Calculated properties

Compound & Space group & Case & Theory & Formation energy per atom [eV atom⁻¹] & observed \\
\hline
RbI & No. 194 & - & r2SCAN+rVV10 & -1.69 & RbI (B1, Fm-3m): formation enthalpy -333.9 kJ/mol (298.15 K) \\
SrCuCrS3 & Cmcm & - & r2SCAN meta-GGA & -1.29 & - \\
Fe11Co3Pt2 & Pm-3m & - & r2SCAN meta-GGA & -0.16 & - \\
FeLi2Cl4 & No. 65 & - & r2SCAN+rVV10 & -1.71 & - \\
PtKCsP2 & No. 63 & - & r2SCAN meta-GGA & -0.69 & - \\
BiEuRb & No. 129 & - & r2SCAN+rVV10 & -0.81 & - \\
CoLiPO4 & No. 9 & - & r2SCAN+U & -2.27 & - \\
Cr2NiS4 & No. 11 & - & r2SCAN+rVV10 & -0.86 & - \\
Ir3Hf3Ge2 & No. 63 & - & DFT (PBE) & -0.72 & - \\
TiFeAs & P4/nmm & no spin & r2SCAN meta-GGA & -0.53 & - \\
Ag3LaO4 & No. 223 & - & r2SCAN meta-GGA & -1.24 & - \\
SmTl5Te4 & No. 2 & - & r2SCAN+rVV10 & -0.67 & - \\
CsMnO4Te & No. 12 & - & r2SCAN+U & -1.71 & - \\
NiCrAs & No. 189 & spin polarization neglected & r2SCAN meta-GGA & 0.00 & - \\
LaSb2 & No. 64 & - & r2SCAN+rVV10 & -1.04 & formation enthalpy -276 kJ/mol (300 K, direct-reaction isoperibol calorimetry) \\
ReCrB & No. 46 & - & r2SCAN meta-GGA & -0.27 & - \\
MgTl2O2 & No. 164 & - & r2SCAN+rVV10 & -1.52 & - \\
Hf2AsTe & No. 160 & - & r2SCAN meta-GGA & -0.84 & - \\
CoFeFrAs2 & No. 129 & - & r2SCAN meta-GGA & -0.32 & - \\
In2Mn & No. 123 & - & r2SCAN meta-GGA & -0.06 & - \\
UGeSe & No. 129 & - & DFT (PBE) & -0.78 & - \\
CaB3C & No. 127 & - & r2SCAN meta-GGA & -0.38 & - \\
Ni2YGe2 & No. 139 & - & r2SCAN meta-GGA & -0.72 & - \\
AlNaSi & No. 129 & - & r2SCAN meta-GGA & -0.15 & - \\
Cu4Na2S3 & No. 12 & - & DFT (PBE) & -0.51 & - \\
GaBr & No. 225 & - & r2SCAN+rVV10 & -0.46 & - \\
Li7Ir3Ga2 & P-3m1 & - & r2SCAN meta-GGA & -0.29 & - \\
CoLiK2F6 & No. 225 & - & r2SCAN+U & -2.81 & - \\
SrCsTeCl & No. 123 & - & r2SCAN+rVV10 & -2.14 & - \\
Rb3Mo2Cl9 & R3m & - & r2SCAN meta-GGA & -1.70 & - \\
Li4V5O20As3 & No. 6 & - & r2SCAN+U & -2.15 & - \\
W2BeF8 & No. 5 & - & r2SCAN+U & -2.68 & - \\